Calculated properties

Calculations on ZnPtBi2O8 in P2/m with optPBE-vdW (remark: doubtful: the average over energy may be far from the value at the Fermi level itself, and can even change the other way) yield a density of states within about 0.4 eV of the Fermi energy of 0.280 states/eV per atom. With r2SCAN meta-GGA, we obtain for MoReTaZrS8 in Pmm2, #25 a calculated energy gap of 0.00 eV. With DFT-LDA, we obtain for CdMg2S2Te in Cmc21, #36 ((001) in-plane biaxial strain of +4.5%) a calculated smallest valence-to-conduction band gap at the same k-point of 1.783 eV. With HISS+SOC, we obtain for In8As7Sb in P-4m2, #115 a calculated energy gap of 0.54 eV. With r2SCAN meta-GGA, we obtain for GaAlPd2Mg6 in Pmm2, #25 (under uniaxial strain of -1% in the [010] direction) a density of states within about 0.2 eV of the Fermi energy of 0.349 states/eV per atom and a stress along the uniaxial loading direction (positive for tension) of -0.580 GPa. With PET-OMat-S (machine-learned potential), we obtain for Fe2Sr2NaN3 in C2/c, #15 a volume of 16.2 Å³ per atom. Calculations on Ru5Mo in Cmmm, #65 with r2SCAN+rVV10 yield a density of states within about 0.2 eV of the Fermi energy of 1.067 states/eV per atom. With PET-OMat-S (machine-learned potential), we obtain for Pt4CoFe in P21/m, #11 a formation energy per atom of -0.13 eV atom⁻¹. With r2SCAN+rVV10, we obtain for Pt2SnSSe5 in P3m1, #156 a calculated energy gap of 0.00 eV. In experiments on unstrained Al2ZnO4 (Fd-3m), the volume is 9.44 Å³/atom (diffraction). With PET-OMat-S (machine-learned potential), we obtain for Al2ZnO4 spinel (under uniaxial strain of -1% in the [110] direction) a volume of 9.7 Å³ per atom. With DFT (PBEsol), we obtain for MgHg3Te4 in P-43m a G_VRH of 12.93 GPa, an aggregate Young's modulus Y (VRH) of 35.04 GPa, an elastic constant C11 of 50.44 GPa, an elastic constant C12 of 35.16 GPa, an elastic constant C44 of 18.39 GPa and a VRH Poisson's ratio of 0.355. Calculations on Hg3Zn4Se3Te4 in R3m, #160 ((0001) in-plane biaxial strain of -1%) with DFT (PBEsol) yield a volume of 27.9 Å³ per atom.